Calculated properties

WC-type MoN (P-6m2)
functional: HSE06
V/N: 9.8 Å³/atom
expt.: MoN (P63mc): volume = 10.01 Å³/atom (diffraction)